Relaxed structures from a DFT study of Ce on Ti's site in SrTiO3 (Pm-3m)

They can include metastable forms and reference structures, such as a clean host or a free molecule. Learned potentials proposed many of the starting structures, and made any amorphous part.

A periodic cell (CeO36Sr12Ti11), relaxed in r2SCAN with forces of up to 0.18 eV/Å left:
60
Lattice="3.9067 7.8133 3.9067 3.9067 3.9067 -7.8133 -3.9067 7.8133 -3.9067" pbc="T T T"
O -0.001 9.847 -9.65
Sr 3.849 7.859 -7.836
O 2.122 9.858 -7.83
Sr -0.075 11.631 -7.787
O 1.58 13.513 -7.66
Sr 3.92 15.695 -7.746
O 3.746 5.715 -6.213
O 0.034 9.667 -6.096
O 3.892 13.579 -6.085
Ti 1.896 5.842 -5.89
O 2.057 7.821 -5.941
Ti -1.972 9.758 -5.903
Ti 5.826 9.821 -5.884
Ti 5.858 13.674 -5.859
O 2.048 15.624 -5.947
Ti 1.921 9.769 -5.848
Ti 1.969 13.67 -5.823
O 5.75 15.598 -5.771
O -0.021 5.982 -5.721
O 3.896 9.929 -5.733
O 1.85 11.712 -5.724
O 5.69 7.972 -5.627
O -1.588 9.927 -4.064
Sr 0.054 7.771 -3.961
Sr 0.021 3.909 -3.915
O 2.107 5.964 -3.916
Sr 3.848 7.853 -3.855
O 1.8 9.664 -3.896
O 5.987 9.937 -3.889
Sr 3.884 11.712 -3.9
Sr 0.07 11.798 -3.929
O 5.59 13.594 -3.939
O 2.095 13.749 -3.891
Sr 3.887 15.619 -3.908
O -1.773 7.658 -2.167
O 2.058 3.915 -2.091
O 0.011 5.695 -2.08
O 3.925 9.648 -2.095
O 2.098 11.72 -2.065
O 0.002 13.599 -2.072
Ti 1.982 5.843 -1.965
Ce -1.955 9.765 -1.958
Ti 5.868 9.774 -1.983
Ti -1.925 5.809 -1.933
O 1.847 7.806 -1.871
Ti 2.005 9.774 -1.919
Ti 1.942 13.655 -1.929
O 1.86 15.63 -1.868
O 5.72 11.722 -1.838
O 0.018 2.049 -1.734
O 3.874 5.96 -1.716
O 0.158 9.917 -1.606
Sr -0.014 15.563 -0.071
O 1.783 5.765 0.017
Sr 0.051 7.761 0.024
Sr 3.925 7.82 0.003
O 5.717 9.691 -0.019
O 2.219 9.843 0.029
O 1.827 13.513 -0.016
O 2.066 7.845 1.862

A periodic cell (CeO36Sr12Ti11, charge +2), relaxed in r2SCAN with forces of up to 0.30 eV/Å left:
60
Lattice="3.9067 7.8133 3.9067 3.9067 3.9067 -7.8133 -3.9067 7.8133 -3.9067" pbc="T T T"
Ti 1.956 9.622 -9.76
O 0.482 12.1 -9.675
O 1.835 9.847 -7.871
O 2.19 5.907 -7.811
Sr -0.016 7.877 -7.797
O -1.773 9.858 -7.846
Sr 4.016 11.657 -7.663
O 2.295 13.624 -7.674
Sr -0.056 11.666 -7.454
O 3.941 9.779 -6.039
O 3.938 17.454 -6.021
Ti 1.85 5.84 -5.918
O 5.78 7.846 -5.927
Ti -2.003 9.743 -5.911
Ti 5.839 9.735 -5.875
O 0.032 13.658 -5.942
O 2.091 7.765 -5.836
Ti 2.005 9.792 -5.799
O 2.002 11.699 -5.823
O 5.845 11.731 -5.839
Ti 1.99 13.719 -5.775
O 1.963 15.603 -5.798
O 0.04 9.744 -5.712
O 3.986 13.743 -5.623
O 3.842 5.644 -5.516
Sr 0.155 7.769 -4.045
O -2.21 9.608 -4.036
Sr 0.036 11.805 -3.952
Sr 0.075 3.88 -3.925
O 1.787 5.807 -3.883
O -1.858 6.125 -3.864
O 5.771 9.713 -3.93
O 2.27 9.778 -3.937
Sr 3.904 11.729 -3.907
O 1.872 13.577 -3.867
Sr 3.942 7.842 -3.845
O 0.26 9.755 -2.386
O 5.73 11.71 -2.064
O 3.916 13.751 -2.081
O 1.945 15.614 -2.115
O -1.797 3.932 -2.037
Ti 1.933 5.928 -1.971
O 2.074 7.813 -1.987
Ce -1.75 9.645 -1.971
Ti 5.925 9.819 -1.966
O 1.874 3.914 -1.875
Ti 2.093 9.786 -1.921
O 0.014 13.602 -1.868
Ti 1.93 13.69 -1.933
O -0.066 6.165 -1.841
O 3.976 9.709 -1.799
O 2.068 11.737 -1.818
Sr 0.011 3.941 -0.022
O 2.065 5.915 -0.008
Sr 3.928 7.784 -0.038
O 1.771 9.727 -0.008
Sr 0.049 11.742 0.046
O 3.905 9.722 1.713
Ti 1.959 9.715 1.947
Sr 3.813 7.733 3.677

A periodic cell (CeO36Sr12Ti11, charge +2), relaxed in r2SCAN with forces of up to 0.26 eV/Å left:
60
Lattice="3.9067 7.8133 3.9067 3.9067 3.9067 -7.8133 -3.9067 7.8133 -3.9067" pbc="T T T"
O -0.003 9.914 -9.792
Ti 1.933 9.705 -9.71
Ce 1.971 13.67 -9.559
Sr -0.015 7.832 -7.8
Sr 3.898 7.805 -7.767
O 1.896 9.729 -7.814
Sr -0.144 11.575 -7.791
O 2.996 13.588 -7.34
O 3.79 13.481 -6.077
O -0.067 6.088 -5.921
O 2.084 7.797 -5.898
O -0.036 9.593 -5.857
Ti 1.961 9.806 -5.853
O 3.878 9.947 -5.893
O 1.699 11.735 -5.896
O 2.038 15.613 -5.941
O 5.663 15.597 -5.856
O 3.752 5.603 -5.782
Ti 1.85 5.869 -5.846
Ti -1.926 9.715 -5.85
O 5.579 7.936 -5.703
Ti 1.776 13.702 -5.733
O 5.707 13.622 -3.979
O -1.922 5.852 -3.898
O 1.776 5.887 -3.923
Sr 0.01 7.808 -3.93
Sr 3.745 7.941 -3.897
O -2.019 9.812 -3.95
O 1.984 9.771 -3.947
O 5.862 9.897 -3.912
Sr -0.012 11.722 -3.933
Sr 3.891 11.697 -3.888
Sr 7.778 11.721 -3.901
O 1.868 13.712 -3.926
O 1.935 17.538 -3.929
O 3.899 6.003 -2.226
O 0.125 10.083 -2.082
O -0.029 2.129 -1.955
O 2.111 3.901 -2.015
Ti 1.892 5.793 -1.986
O 1.801 7.822 -1.961
O 3.905 9.623 -1.983
Ti 5.821 9.782 -1.966
O 2.163 11.771 -1.979
O 0.008 5.616 -1.864
O -1.656 7.683 -1.918
Ti 1.969 9.767 -1.921
O 5.621 11.714 -1.922
O -0.014 13.53 -1.923
Ti 1.958 13.655 -1.888
O 1.735 15.643 -1.943
O 2.053 5.81 -0.027
Sr 0.16 7.567 -0.014
Sr 3.893 7.846 0.002
O 1.965 9.808 -0.023
Sr 3.906 11.708 -0.001
Sr 0.086 11.898 0.035
O 2.078 7.839 1.868
Ti 2.063 9.782 1.933
Ti 1.991 5.914 1.983

A periodic cell (CeO78Sr26Ti25), relaxed in r2SCAN with forces of up to 0.11 eV/Å left:
130
Lattice="11.72 3.9067 0 0 11.72 -3.9067 3.9067 0 11.72" pbc="T T T"
O 2.153 11.553 -2.187
O 7.838 13.533 -2.109
O 3.924 9.579 -2.029
Ti 5.851 9.773 -1.951
Ti 9.762 9.769 -1.97
O 9.866 11.714 -2.002
Ti 9.765 13.67 -1.959
Ti 1.957 9.691 -1.944
O 7.814 9.85 -1.879
O 5.757 11.71 -1.917
O 11.721 13.76 -1.854
O 1.85 7.774 -1.837
O 2.299 2.146 -0.169
Sr 4.003 3.998 -0.06
O 5.696 1.916 -0.003
Sr 7.807 3.89 -0.022
O 1.859 5.739 0.005
O 9.497 5.817 -0.019
O 5.979 5.908 -0.007
Sr 3.931 7.82 -0.001
Sr 7.802 7.83 0.005
Sr 11.662 7.863 -0.037
O 5.784 9.716 -0.004
O 9.847 9.817 0.004
O 2.049 9.886 -0.005
Sr 3.966 11.666 0.037
Sr 7.829 11.703 -0.003
Sr 11.697 11.714 0.001
O 9.65 13.628 0.006
O 11.553 5.7 1.603
O 2.056 7.853 1.837
O 11.725 13.602 1.832
O 6.027 3.918 1.884
O 3.908 5.775 1.853
Ti 1.949 5.935 1.942
O 9.87 7.824 1.917
O 7.815 9.686 1.878
O 5.933 11.722 1.875
Ce 1.953 1.953 1.951
Ti 5.921 1.962 1.953
O 9.602 3.896 2.022
Ti 9.707 5.847 1.955
Ti 5.864 5.861 1.957
O 5.765 7.821 2.002
Ti 1.947 9.79 1.954
Ti 5.869 9.761 1.969
Ti 9.778 9.759 1.952
O 3.911 9.856 2.039
O 11.705 9.953 2.028
O 9.655 11.732 2.001
Ti 9.743 13.652 1.98
O 7.79 6.002 2.108
O 1.758 4.074 2.19
O 4.075 2.116 2.301
O 6.13 1.996 3.924
Sr 7.82 3.923 3.93
O 5.746 5.798 3.9
O 9.932 5.897 3.91
O 2.049 6.048 3.931
Sr 3.919 7.842 3.906
Sr 7.815 7.832 3.922
O 9.694 9.724 3.91
O 5.945 9.837 3.899
Sr 3.898 11.697 3.914
Sr 7.802 11.695 3.884
Sr 11.701 11.729 3.921
O 13.57 13.557 3.919
O 9.953 13.713 3.902
Sr 11.624 3.814 3.967
Sr 3.946 4.01 3.977
Sr 11.665 7.864 3.992
O 1.608 1.763 4.077
O 3.902 1.904 5.662
O 7.812 5.815 5.734
O 5.914 7.809 5.73
Ti 5.868 1.95 5.831
O 9.82 3.91 5.826
O 13.721 7.821 5.775
O 3.908 9.72 5.761
O 11.722 9.726 5.788
Ti 13.687 9.782 5.846
O 9.82 11.718 5.827
Ti 9.733 13.679 5.843
O 5.802 3.91 5.921
Ti 5.887 5.878 5.86
Ti 9.8 5.856 5.88
Ti 13.684 5.859 5.924
O 9.715 7.816 5.894
Ti 5.85 9.752 5.872
O 7.814 9.809 5.932
Ti 9.768 9.766 5.86
O 5.815 11.714 5.946
Ti 13.645 13.655 5.858
O 13.618 3.899 6.04
O 3.908 5.909 5.958
O 13.622 11.727 5.989
O 11.723 13.72 5.986
O 7.821 2.029 6.05
O 11.696 5.928 6.128
Sr 3.872 11.618 7.743
Sr 7.869 11.669 7.728
O 5.674 1.862 7.779
Sr 3.917 3.929 7.804
Sr 7.816 3.925 7.797
Sr 11.716 3.888 7.83
O 9.58 5.821 7.819
O 5.964 5.977 7.8
O 13.861 5.952 7.848
Sr 3.896 7.785 7.813
Sr 7.833 7.805 7.799
Sr 11.736 7.84 7.837
O 5.767 9.58 7.789
O 13.592 9.698 7.822
O 9.842 9.811 7.81
Sr 11.722 11.7 7.797
O 13.79 13.738 7.82
O 7.839 1.887 9.5
O 5.916 3.916 9.586
O 11.714 5.786 9.574
Ti 5.85 1.951 9.705
O 13.734 3.904 9.705
O 3.904 5.769 9.682
Ti 9.792 5.884 9.74
O 9.883 7.803 9.72
O 9.716 3.905 9.803
Ti 5.867 5.835 9.764
Ti 13.667 5.859 9.796
O 13.602 7.812 9.845
O 7.81 5.934 9.889
O 3.913 2.003 9.963

A periodic cell (CeO78Sr26Ti25, charge +2), relaxed in r2SCAN with forces of up to 0.12 eV/Å left:
130
Lattice="11.72 3.9067 0 0 11.72 -3.9067 3.9067 0 11.72" pbc="T T T"
Ti 5.859 9.741 -1.973
Ti 9.767 9.766 -1.976
O 7.818 9.886 -2.015
O 5.707 11.715 -1.966
O 9.907 11.709 -1.991
O 7.836 13.492 -1.977
Ti 9.758 13.669 -1.965
O 11.727 13.807 -1.97
O 1.82 7.771 -1.94
O 3.931 9.542 -1.922
Ti 1.946 9.68 -1.944
O 2.245 11.586 -1.924
O 1.822 1.988 -0.076
Sr 3.951 3.963 -0.096
Sr 7.816 3.889 -0.007
O 1.991 5.798 -0.006
O 9.876 5.829 0.02
O 5.792 5.873 -0.028
Sr 3.925 7.771 -0.003
Sr 7.81 7.835 -0.017
Sr 11.694 7.853 -0.027
O 1.928 9.743 0.004
O 5.912 9.718 -0.018
O 9.728 9.784 -0.011
Sr 4.06 11.458 -0.003
Sr 7.842 11.683 -0.031
Sr 11.711 11.703 -0.02
O 9.758 13.645 -0.003
O 4.06 2.264 1.754
O 7.799 6.055 1.837
O 6.094 3.938 1.946
Ti 5.883 5.854 1.929
O 2.084 7.836 1.917
O 9.929 7.819 1.934
Ti 9.779 9.771 1.934
O 3.898 9.891 1.949
O 11.692 9.986 1.922
O 5.968 11.717 1.889
Ti 5.918 1.943 1.953
O 9.564 3.894 1.972
O 3.904 5.729 1.971
Ti 1.961 5.938 1.957
Ti 9.706 5.859 2.002
O 5.713 7.82 1.961
O 7.808 9.625 1.977
Ti 5.899 9.737 1.973
Ti 1.977 9.784 1.956
O 9.574 11.725 1.955
O 11.699 13.523 1.956
Ti 9.802 13.626 1.979
Ce 2.005 1.953 2.12
O 1.677 4.037 2.127
O 11.608 5.61 2.223
O 5.876 1.967 3.874
Sr 7.813 3.904 3.918
Sr 4.038 4.099 3.917
O 5.936 5.865 3.9
O 9.538 5.886 3.911
Sr 3.911 7.838 3.905
Sr 7.776 7.824 3.911
Sr 11.576 7.962 3.946
O 5.847 9.783 3.898
O 9.768 9.765 3.901
O 13.65 9.881 3.917
Sr 3.904 11.664 3.935
Sr 7.81 11.693 3.911
Sr 11.717 11.733 3.932
O 13.682 13.644 3.897
O 9.753 13.671 3.891
Sr 11.595 3.738 3.972
O 2.988 1.888 4.367
O 11.713 5.95 5.537
O 3.787 1.818 5.622
Ti 5.979 1.948 5.82
O 5.736 3.9 5.846
O 9.863 3.904 5.843
O 3.905 5.943 5.808
O 5.953 7.809 5.839
O 13.706 7.799 5.799
Ti 13.657 9.77 5.843
O 7.805 9.86 5.84
O 9.829 11.718 5.844
O 11.72 13.755 5.811
O 7.796 2.087 5.875
O 13.477 3.917 5.864
Ti 9.697 5.844 5.853
Ti 5.846 5.87 5.878
O 9.683 7.811 5.866
O 3.909 9.671 5.86
O 11.707 9.706 5.882
Ti 5.847 9.761 5.874
Ti 9.737 9.771 5.861
O 5.75 11.716 5.853
O 13.586 11.726 5.919
Ti 9.751 13.664 5.872
Ti 13.658 13.664 5.86
O 7.807 5.755 5.98
Ti 13.482 5.869 5.992
O 5.684 1.907 7.71
Sr 3.902 3.937 7.82
Sr 7.825 3.903 7.824
O 5.787 5.88 7.803
O 9.916 5.852 7.776
O 13.57 5.889 7.8
Sr 3.889 7.801 7.796
Sr 7.806 7.808 7.806
Sr 11.692 7.88 7.837
O 5.874 9.737 7.811
O 13.715 9.724 7.801
O 9.732 9.776 7.802
Sr 7.84 11.69 7.767
Sr 11.719 11.714 7.79
O 9.843 13.661 7.768
O 13.673 13.712 7.806
Sr 15.596 15.587 7.797
Sr 11.684 3.848 7.875
Ti 5.818 1.943 9.734
O 7.776 1.857 9.721
O 3.87 2.062 9.682
O 5.965 3.893 9.677
O 9.665 3.904 9.736
O 13.778 3.905 9.73
Ti 9.796 5.865 9.746
O 7.826 5.959 9.674
O 9.923 7.798 9.721
O 3.905 5.715 9.798
O 11.733 5.728 9.848
Ti 5.857 5.829 9.754
Ti 13.674 5.859 9.847
O 13.546 7.802 9.786

A periodic cell (CeO36Sr12Ti11, charge +2), relaxed in HSE06 with forces of up to 0.14 eV/Å left:
60
Lattice="3.9067 7.8133 3.9067 3.9067 3.9067 -7.8133 -3.9067 7.8133 -3.9067" pbc="T T T"
O -0.004 9.877 -9.791
Ti 1.919 9.701 -9.689
Ce 1.985 13.667 -9.604
Sr -0.008 7.833 -7.784
Sr 3.88 7.824 -7.77
O 1.893 9.706 -7.816
Sr -0.151 11.575 -7.779
O 2.953 13.604 -7.352
O 3.747 13.522 -6.144
O -0.063 6.038 -5.924
O 2.047 7.795 -5.882
O -0.043 9.62 -5.852
Ti -1.907 9.696 -5.852
O 3.878 9.919 -5.911
O 1.725 11.728 -5.886
O 1.998 15.618 -5.918
O 5.695 15.595 -5.878
O 3.759 5.654 -5.768
Ti 1.864 5.88 -5.831
Ti 1.98 9.828 -5.835
O 5.633 7.941 -5.71
Ti 1.761 13.715 -5.732
O -2.04 9.805 -3.965
O 2.007 9.77 -3.952
O 5.718 13.639 -3.988
O -1.922 5.86 -3.908
O 1.768 5.872 -3.925
Sr 0.027 7.795 -3.92
Sr 3.747 7.945 -3.887
O 5.85 9.887 -3.916
Sr 0.003 11.718 -3.921
Sr 3.9 11.7 -3.87
Sr 7.77 11.708 -3.896
O 1.864 13.7 -3.941
O 3.903 5.971 -2.23
O 0.14 10.01 -2.117
O -0.043 2.091 -1.967
O 2.082 3.905 -2.008
Ti 1.881 5.776 -1.98
O 1.843 7.823 -1.963
O 3.91 9.665 -1.983
Ti 5.816 9.781 -1.962
O 2.113 11.773 -1.971
O 1.777 15.644 -1.957
O 0.01 5.654 -1.867
O -1.72 7.675 -1.893
Ti 1.976 9.753 -1.905
O 5.668 11.715 -1.929
O -0.014 13.578 -1.91
Ti 1.97 13.648 -1.878
O 2.056 5.82 -0.034
Sr 0.166 7.584 -0.012
Sr 3.894 7.848 0.012
O 5.842 9.748 -0.024
O 1.97 9.797 -0.03
Sr 3.909 11.707 -0.005
Sr 0.089 11.899 0.045
O 2.033 7.845 1.879
Ti 2.075 9.784 1.939
Ti 2.005 5.92 1.987

A periodic cell (CeO36Sr12Ti11), relaxed in HSE06 with forces of up to 0.12 eV/Å left:
60
Lattice="3.9067 7.8133 3.9067 3.9067 3.9067 -7.8133 -3.9067 7.8133 -3.9067" pbc="T T T"
O 0.002 9.83 -9.661
Sr 3.843 7.868 -7.846
O 2.107 9.841 -7.836
Sr -0.077 11.634 -7.778
O 1.614 13.52 -7.655
Sr 3.938 15.696 -7.742
O 3.74 5.724 -6.186
O 0.039 9.678 -6.085
O 3.886 13.588 -6.063
Ti 1.898 5.843 -5.889
O 2.039 7.822 -5.935
Ti -1.973 9.757 -5.895
Ti 5.82 9.815 -5.877
Ti 5.855 13.671 -5.86
O 2.036 15.627 -5.939
Ti 1.921 9.77 -5.849
Ti 1.965 13.673 -5.825
O 5.767 15.595 -5.779
O -0.022 5.966 -5.732
O 5.703 7.975 -5.656
O 3.895 9.925 -5.745
O 1.857 11.713 -5.731
O -1.619 9.924 -4.065
Sr 0.062 7.764 -3.962
Sr 0.018 3.906 -3.91
O 2.091 5.957 -3.914
O 1.816 9.672 -3.901
O 5.973 9.923 -3.878
Sr 3.884 11.714 -3.902
Sr 0.077 11.799 -3.945
O 5.607 13.601 -3.939
O 2.077 13.745 -3.895
Sr 3.888 15.614 -3.907
Sr 3.841 7.861 -3.849
O 2.052 3.918 -2.084
O 0.013 5.699 -2.07
O -1.787 7.653 -2.146
O 3.93 9.663 -2.083
O 2.088 11.722 -2.061
O 0 13.609 -2.061
Ti 1.981 5.846 -1.966
Ce -1.955 9.769 -1.956
Ti 5.87 9.777 -1.976
Ti -1.919 5.809 -1.939
O 1.867 7.807 -1.877
Ti 2.007 9.773 -1.921
Ti 1.942 13.656 -1.932
O 1.871 15.63 -1.876
O 0.018 2.038 -1.754
O 5.724 11.723 -1.844
O 3.867 5.951 -1.728
O 0.165 9.91 -1.634
O 1.8 5.78 0.023
Sr 0.058 7.754 0.028
Sr 3.923 7.823 0.001
O 5.736 9.696 -0.011
O 2.203 9.837 0.029
O 1.839 13.521 -0.025
O 2.046 7.842 1.87
Sr 3.874 7.743 3.832

A periodic cell (CeO36Sr12Ti11, charge +1, net moment 1 μB), relaxed in HSE06 with forces of up to 0.22 eV/Å left:
60
Lattice="3.9067 7.8133 3.9067 3.9067 3.9067 -7.8133 -3.9067 7.8133 -3.9067" pbc="T T T"
Ce 1.949 13.592 -9.765
Ti 1.851 9.7 -9.743
O 0.021 9.959 -9.67
Sr -0.02 7.806 -7.775
Sr 3.861 7.847 -7.826
O 2.05 9.799 -7.813
Sr 3.909 15.688 -7.768
Sr -0.131 11.676 -7.719
O 1.644 13.566 -7.659
O 3.752 5.611 -6.139
O 0.008 9.722 -6.029
O 3.896 13.603 -6.032
Ti 1.903 5.856 -5.888
O 2.045 7.811 -5.907
Ti -1.989 9.724 -5.895
Ti 1.938 9.799 -5.871
O 2.076 15.641 -5.885
O 5.675 7.922 -5.76
O 3.886 9.903 -5.764
O 1.873 11.721 -5.757
Ti 2.015 13.695 -5.812
O 5.781 15.623 -5.81
O -0.031 5.978 -5.734
Sr 0.111 7.796 -4.028
O -1.689 9.878 -4.048
O 2.107 5.94 -3.917
Sr 3.865 7.878 -3.899
O 1.849 9.705 -3.889
O 5.955 9.845 -3.888
Sr 3.894 11.719 -3.914
Sr 0.072 11.758 -3.921
O 5.642 13.646 -3.935
O 2.063 13.721 -3.886
O 0.009 5.716 -2.068
O 3.927 9.633 -2.054
O -0.013 13.594 -2.054
O 1.918 3.968 -2.036
Ti 2.066 5.887 -1.959
O -1.395 7.568 -2.031
Ti 5.803 9.795 -1.977
O 2.119 11.732 -2.018
O 1.839 7.809 -1.907
Ti 1.982 9.766 -1.935
O 5.667 11.715 -1.889
Ti 1.949 13.634 -1.924
O 1.858 15.64 -1.922
O -0.004 2.012 -1.786
O 3.883 5.942 -1.746
O 0.153 9.998 -1.706
O 1.821 5.838 0.015
Sr 3.924 7.822 0.015
O 5.756 9.746 -0.013
O 2.155 9.808 0.024
Sr 3.894 11.715 -0.027
O 1.796 13.591 -0.009
Sr 0.08 7.751 0.068
Ti 1.928 5.867 1.917
O 2.029 7.836 1.916
Ti 1.961 9.749 1.95
Sr 3.809 7.735 3.775

A periodic cell (CeO36Sr12Ti11, charge +2), relaxed in DD-RSH-CAM:
60
Lattice="3.9067 7.8133 3.9067 3.9067 3.9067 -7.8133 -3.9067 7.8133 -3.9067" pbc="T T T"
O -0.007 9.843 -9.788
Ti 1.923 9.703 -9.693
Ce 1.979 13.666 -9.644
Sr 0.004 7.836 -7.772
Sr 3.868 7.837 -7.78
O 1.9 9.695 -7.812
Sr -0.154 11.572 -7.783
O 2.906 13.617 -7.366
O 3.724 13.55 -6.18
O -0.065 6.007 -5.913
O 2.022 7.794 -5.875
O -0.039 9.643 -5.855
Ti -1.905 9.705 -5.866
O 3.876 9.908 -5.915
O 1.74 11.725 -5.876
O 1.971 15.618 -5.899
O 5.717 15.588 -5.879
O 3.75 5.689 -5.769
Ti 1.864 5.872 -5.83
Ti 1.977 9.822 -5.838
O 5.664 7.953 -5.71
Ti 1.761 13.709 -5.721
O -2.028 9.806 -3.971
O 2.014 9.77 -3.953
O 5.717 13.645 -3.989
O -1.93 5.861 -3.905
O 1.779 5.87 -3.919
Sr 0.041 7.786 -3.932
Sr 3.742 7.949 -3.885
O 5.853 9.884 -3.907
Sr 0.019 11.72 -3.929
Sr 3.904 11.691 -3.864
Sr 7.761 11.696 -3.902
O 1.876 13.695 -3.932
O 3.901 5.953 -2.204
O 0.149 9.977 -2.115
O -0.033 2.064 -1.969
O 2.065 3.909 -2.006
Ti 1.884 5.785 -1.975
O 1.86 7.821 -1.964
O 3.914 9.685 -1.983
Ti 5.819 9.774 -1.96
O 2.091 11.771 -1.966
O 1.811 15.645 -1.958
O 0.009 5.677 -1.872
O -1.762 7.665 -1.879
Ti 1.984 9.758 -1.914
O 5.691 11.714 -1.93
O -0.018 13.606 -1.909
Ti 1.964 13.653 -1.876
O 2.042 5.825 -0.026
Sr 0.162 7.599 -0.009
Sr 3.89 7.845 0.012
O 1.984 9.792 -0.031
O 5.843 9.752 -0.015
Sr 3.913 11.714 -0.01
Sr 0.099 11.893 0.045
O 2.012 7.85 1.887
Ti 2.089 9.782 1.933
Ti 1.994 5.917 1.987

A periodic cell (CeO36Sr12Ti11), relaxed in DD-RSH-CAM:
60
Lattice="3.9067 7.8133 3.9067 3.9067 3.9067 -7.8133 -3.9067 7.8133 -3.9067" pbc="T T T"
O 0.001 9.813 -9.676
Sr 3.845 7.866 -7.849
O 2.087 9.821 -7.831
Sr -0.072 11.641 -7.77
O 1.658 13.534 -7.652
Sr 3.945 15.695 -7.743
O 3.738 5.733 -6.142
O 0.037 9.695 -6.059
O 3.89 13.606 -6.031
Ti 1.895 5.843 -5.889
O 2.018 7.822 -5.922
Ti -1.972 9.757 -5.902
Ti 5.825 9.819 -5.878
Ti 5.856 13.672 -5.86
O 2.02 15.626 -5.924
O -2.02 7.818 -5.797
Ti 1.925 9.768 -5.846
O 3.898 9.912 -5.763
Ti 1.966 13.675 -5.818
O 5.78 15.589 -5.791
O -0.027 5.954 -5.747
O 5.719 7.981 -5.685
O 1.871 11.711 -5.74
O -1.662 9.907 -4.069
Sr 0.064 7.759 -3.963
Sr 0.07 11.793 -3.95
Sr 0.015 3.905 -3.91
O 2.063 5.951 -3.911
O 1.843 9.677 -3.903
O 5.961 9.907 -3.884
Sr 3.887 11.716 -3.903
O 5.643 13.612 -3.934
O 2.057 13.733 -3.887
Sr 3.889 15.618 -3.902
Sr 3.839 7.864 -3.85
O 2.037 3.92 -2.075
O 0.01 5.715 -2.052
O -1.808 7.645 -2.12
O 3.933 9.675 -2.066
Ti 1.977 5.848 -1.967
Ce -1.955 9.766 -1.955
Ti 5.868 9.774 -1.977
O 2.074 11.722 -2.047
O 0 13.629 -2.044
Ti -1.923 5.807 -1.939
O 1.888 7.809 -1.892
Ti 2.009 9.774 -1.923
O 5.739 11.722 -1.859
Ti 1.942 13.657 -1.932
O 0.016 2.021 -1.786
O 3.87 5.933 -1.754
O 0.167 9.897 -1.677
O 1.818 5.804 0.018
Sr 0.058 7.755 0.033
Sr 3.922 7.817 -0.005
O 5.757 9.709 -0.019
O 2.168 9.827 0.024
O 1.852 13.537 -0.021
O 2.034 7.849 1.883
Sr 3.866 7.745 3.833

A periodic cell (CeO36Sr12Ti11, charge +1, net moment 1 μB), relaxed in DD-RSH-CAM with forces of up to 0.14 eV/Å left:
60
Lattice="3.9067 7.8133 3.9067 3.9067 3.9067 -7.8133 -3.9067 7.8133 -3.9067" pbc="T T T"
Ti 1.833 9.707 -9.751
Ce 1.955 13.595 -9.763
O 0.012 9.929 -9.679
Sr -0.019 7.797 -7.775
Sr 3.851 7.841 -7.819
O 2.037 9.779 -7.819
Sr 3.915 15.685 -7.772
Sr -0.122 11.676 -7.725
O 1.689 13.581 -7.647
O 3.746 5.633 -6.101
O 0.013 9.728 -6.017
O 3.897 13.61 -6.006
Ti 1.898 5.849 -5.882
O 2.031 7.808 -5.898
Ti -1.986 9.735 -5.9
Ti 1.945 9.797 -5.879
O 2.062 15.637 -5.87
O 5.694 7.936 -5.772
O 3.89 9.894 -5.78
O 1.882 11.714 -5.764
Ti 2.015 13.694 -5.806
O 5.799 15.628 -5.824
O -0.031 5.968 -5.743
O -1.724 9.867 -4.06
Sr 0.105 7.797 -4.03
O 2.091 5.933 -3.907
Sr 3.859 7.889 -3.898
O 1.866 9.709 -3.896
O 5.943 9.841 -3.885
Sr 3.891 11.718 -3.916
Sr 0.079 11.754 -3.925
O 2.05 13.709 -3.882
O 5.663 13.652 -3.928
O 0.015 5.705 -2.054
O 1.923 3.978 -2.035
Ti 2.085 5.885 -1.954
O -1.446 7.562 -2.022
O 3.926 9.643 -2.038
Ti 5.802 9.787 -1.975
O 2.11 11.734 -2.011
O -0.012 13.61 -2.042
O 1.842 7.804 -1.914
Ti 1.979 9.765 -1.939
O 5.67 11.709 -1.901
Ti 1.951 13.643 -1.925
O 1.87 15.648 -1.936
O -0.004 2.009 -1.813
O 3.89 5.936 -1.756
O 0.161 9.983 -1.739
O 1.837 5.854 0.013
Sr 3.926 7.822 0.023
O 2.13 9.799 0.021
O 5.769 9.757 -0.017
Sr 3.894 11.701 -0.043
O 1.806 13.592 -0.01
Sr 0.075 7.756 0.076
Ti 1.93 5.876 1.919
O 2.016 7.845 1.929
Ti 1.965 9.761 1.952
Sr 3.802 7.743 3.783

A periodic cell (CeO36Sr12Ti11, charge +1, net moment 1 μB), relaxed in HSE06 with forces of up to 0.12 eV/Å left:
60
Lattice="3.9067 7.8133 3.9067 3.9067 3.9067 -7.8133 -3.9067 7.8133 -3.9067" pbc="T T T"
O 0.008 9.876 -9.837
Ti 1.925 9.715 -9.721
Ce 1.964 13.666 -9.688
Sr -0.007 7.829 -7.797
Sr 3.863 7.851 -7.815
O -1.875 9.741 -7.834
O 1.863 9.767 -7.819
Sr -0.096 11.603 -7.758
Sr 3.964 15.702 -7.739
O 2.527 13.602 -7.564
O 3.889 9.945 -5.959
Ti 1.885 5.863 -5.857
O -0.036 6.016 -5.945
O 2.071 7.801 -5.896
Ti -1.915 9.722 -5.89
O 2.029 15.637 -5.881
O -0.017 9.637 -5.789
Ti 1.988 9.804 -5.838
O 1.774 11.705 -5.81
Ti 1.846 13.699 -5.784
O 5.752 15.604 -5.832
O 3.75 5.623 -5.675
O 5.601 7.962 -5.742
O 3.904 13.565 -5.711
Sr 0.04 7.786 -3.95
O -2.143 9.853 -4.029
Sr 0.018 11.764 -3.967
O 1.774 5.913 -3.9
Sr 3.8 7.902 -3.865
O 2.097 9.722 -3.934
O 5.801 9.875 -3.9
Sr 3.902 11.692 -3.888
Sr 7.78 11.674 -3.931
O 5.875 13.627 -3.939
O 1.854 13.705 -3.909
O 0.152 9.995 -2.194
O 3.927 5.968 -2.146
O 2.094 3.921 -2.023
Ti 1.886 5.821 -1.986
O -1.703 7.658 -2.025
Ti 5.832 9.778 -1.973
O 2.137 11.739 -1.994
O 1.85 7.821 -1.93
O 3.917 9.643 -1.879
Ti 1.979 9.768 -1.942
O 5.665 11.713 -1.909
O -0.008 13.548 -1.87
Ti 1.961 13.643 -1.905
O 1.813 15.632 -1.934
O 0.023 5.675 -1.838
O 2.068 5.834 -0.009
Sr 0.114 7.706 0.012
Sr 3.916 7.815 -0.012
O 1.832 9.806 -0.002
Sr 3.913 11.721 -0.013
O 2.022 13.599 -0.016
O 3.89 9.885 1.812
Ti 1.988 5.905 1.944
O 2.079 7.84 1.888
Ti 2.07 9.771 1.925
